Young's modulus: calculated and measured

clausthalite (PbSe): measured: 64.3 GPa (polycrystal, resonant ultrasound spectroscopy); 66.9 GPa (clausthalite); 65.2 GPa (300 K, ultrasonic pulse-echo); 64.8 GPa | calculated: PBE 68.7 GPa; r2SCAN 74.42 GPa; PBEsol 76.55 GPa; PET-MAD-S 1.6 (machine-learned potential) 57.2 GPa; PBE0 76.2 GPa
α-Cr2O3: measured: 283 GPa (bulk oxide); 276 GPa (probably elevated); 314 GPa (experimental value quoted through Pina et al.) | calculated: PBE 257 GPa; r2SCAN 304 GPa; LDA 232 GPa; HSE06 323 GPa; PBEsol 253 GPa
orthorhombic OsB2: measured: 410 GPa | calculated: LDA 459 GPa; HSE06 473 GPa; r2SCANh 468 GPa; r2SCAN 456 GPa; PBEsol 441 GPa
theta-CuAl2: measured: 103 GPa; 109.9 GPa (theta phase, 4.2 K, pulse-echo-overlap ultrasound); 110 GPa | calculated: HSE06 94.3 GPa; r2SCAN 116 GPa; r2SCAN+D3 124 GPa; r2SCANh 102 GPa; PBEsol 115 GPa
α-TeO2: measured: 45 GPa | calculated: PBE 71.36 GPa; PBEsol 75.06 GPa; PET-OMAD-S (machine-learned potential) 79.43 GPa
hexagonal close-packed Zn: measured: 97 GPa (hcp, polycrystal); 108.4 GPa (293 K); 105 GPa (hcp) | calculated: HSE06 113 GPa; CHGNet 0.3.0 (machine-learned potential) 35.54 GPa; SCAN 117 GPa; revTPSS 109 GPa; r2SCAN 112 GPa
chalcopyrite AgGaS2 (I-42d): measured: 52 GPa | calculated: PBEsol 59.69 GPa; rVV10 49.8 GPa; r2SCAN 55 GPa; LDA 63.1 GPa; PBE0 60.8 GPa
trigonal Se (P3121): measured: 23.4 GPa (hexagonal, isotropic average from single-crystal elastic constants, ultrasonics); 24 GPa | calculated: PBE 15.91 GPa; rev-vdW-DF2 38.95 GPa; PET-OMat-S (machine-learned potential) 15 GPa; r2SCAN 19.66 GPa; LAK 20.94 GPa
D88 Zr5Si3: measured: 220 GPa | calculated: PBE 203 GPa; r2SCAN 217 GPa; PBEsol 219 GPa; LDA 223 GPa
rhombohedral B4C: measured: 448 GPa (ceramic, hot pressed); 450 GPa (rhombohedral, 293 K); 441 GPa (rhombohedral, 293 K) | calculated: PBEsol 415 GPa; PBE 420 GPa; HSE06 451 GPa; PBE0 452 GPa; LDA 428 GPa
BaAl2Si2O8 (C2/c): measured: 100 GPa (celsian, ceramic, 298 K, flexural modulus, flexure) | calculated: PBEsol 92 GPa; r2SCAN 101 GPa
CrSi (P213): measured: 269.78 GPa | calculated: PBE 291 GPa; r2SCAN 274 GPa; PET-OMAD-S (machine-learned potential) 270.9 GPa; PBEsol 336 GPa